DFT results

r²SCAN predicts that Ti substituting for Hg in Cu2HgSnTe4 [I-42m] (1 in 4) (remark: doubtful) has a total spin moment per cell of 0.447 μ_B and a maximum local spin moment of 0.682 μ_B.
HSE gives the (110) surface of NiSnSb [Pmn21] (8.7 Å film) a work function φ of 4.4 eV.
PET-OMAD-S (machine-learned potential) gives the Cd_{Hg} defect (site 2 of 2) in MgHg2Zn3Te6 [P3m1] (substitution level 1/8) a ΔE_sub of -0.5 eV.
MACE-MPA-0 (machine-learned potential) gives ordered Zr0.4Ti0.6O [C2/m] a G_VRH of 72.19 GPa, an E_Hill of 189.2 GPa, an ω_max(Γ) of the simulation cell of 484.5 cm^-1, an alloy formation enthalpy from the C2/m parent compounds TiO and ZrO of 13.11 meV per atom, a Hill-averaged Poisson ratio of 0.311 and a speed of sound (longitudinal, polycrystalline) of 6.895 km/s.
HISS gives the Ag_{Pb} defect in Cs2PbTe2 [C2/c] (substitution level 1/6) a theoretical widest gap in the density of states around EF of 1.997 eV, a total spin moment per cell of 1 μ_B and a maximum local spin moment of 0.091 μ_B.
EAM (force field) predicts that TaAuAg (110) [P4/nmm] (6.0 Å thick film) has a surface energy σ of 1.3 J/m².
B3LYP predicts that the N_{O} defect (site 2 of 4) in ferric niobate (FeNbO4) [C2/m] (substitution level 1/24) (remark: not the ground state) has a theoretical widest gap in the density of states around EF of 2.700 eV, a theoretical energy of the lowest unoccupied state relative to the highest occupied state of 2.700 eV, a total spin moment per cell of 29 μ_B and a maximum local spin moment of 4.076 μ_B. When undoped FeNbO4 (alloy, Pbcn) is measured, the band gap is 2.08 eV (photoelectrochemical spectral response).
AM05 gives the Re_{Nb} defect in A15 triniobium aluminide (substitution level 1/24) a N(E) within ~0.4 eV of EF of 1.201 states/eV per atom.